| Crystal | Symmetry | Case | Functional | Remark | net magnetic moment μ [μB/atom] | lab value |
|---|---|---|---|---|---|---|
| orthorhombic AtO$_2$V | Cmcm | - | HISS | - | 0.14 | - |
| PtPd3Mn4 | I4/mmm | -3.6% uniaxial strain along [100], other dimensions held | r²SCAN | - | 0.00 | - |
| cubic CuTi$_3$ | Fm$\bar{3}$m | lattice parameters set to Ti$_3$Ir values | r2SCAN-L | doubtful: the cells may be in different spin or electronic states, so their differences needn't come from the stated change | 0.69 | - |
| rhombohedral CoO$_{12}$Y$_6$ | R$\bar{3}$ | lattice parameters set to Sc$_6$CoO$_{12}$ values | PBEsol | - | 0.16 | - |
| cubic CoFeSiW | F$\bar{4}$3m | - | r2SCAN+rVV10 | - | 0.70 | - |
| rhombohedral F$_6$MnSn | R$\bar{3}$ | - | LDA | not the ground state | 0.62 | - |
| rhombohedral F$_6$IrNa | R$\bar{3}$ | - | BLYP | - | 0.25 | - |
| rhombohedral MnOSc$_2$ | R3m | - | r2SCAN+SOC | - | 0.59 | - |
| TiAs | P-6m2 | -3% biaxial strain in the (0001) plane, other dimensions held | LDA | - | 0.25 | - |
| CoCu7 | Fmmm | - | HSE06 | - | 0.00 | - |
| orthorhombic copper metasilicate | Pmma | uniaxial [010] strain of +3% | rVV10 | not the ground state | 0.20 | - |
| rhombohedral BiFe$_2$LaO$_6$ | R32 | - | PBEsol | - | 0.60 | - |
| wolframite-type NiMoO4 | P2/c | +1% biaxial strain in the (010) plane | r²SCAN | not the ground state | 0.33 | - |
| tetragonal AlCo$_3$V$_2$ | P4/mmm | - | AM05 | - | 0.63 | - |
| orthorhombic Cu$_2$NiPt | Pmm2 | - | HSE06 | - | 0.26 | - |
| orthorhombic F$_4$FeLi | Cmmm | uniaxial [100] strain of -0.8% | r2SCAN+rVV10 | - | 0.00 | - |
| Mn2Cd2SSe3 | R3m | - | TASK | not the ground state | 1.25 | - |
| MnFeIrSn | Pmmm | - | PBEsol | - | 1.43 | - |
| elpasolite Cs$_2$CuF$_6$K | - | - | r2SCAN+rVV10 | - | 0.20 | - |
| Ni2In-type GaMnPt | - | - | MS0 | - | 1.34 | saturation moment per atom 1.1 μB (single crystal, 2 K, SQUID-VSM magnetometry) |
| BaCo2Sb2 | I4/mmm | on the lattice of BaRh2Sb2 | HSE06 | - | 0.93 | - |
| CrTiHfN3 | Imm2 | - | PBEsol | - | 0.33 | - |
| MgCr2O5 | Cmcm | on the lattice of MgV2O5 | PBEsol+U | - | 0.50 | - |
| monoclinic MnRu$_2$Sc$_2$Sn | C2/m | - | HSE06 | - | 0.51 | - |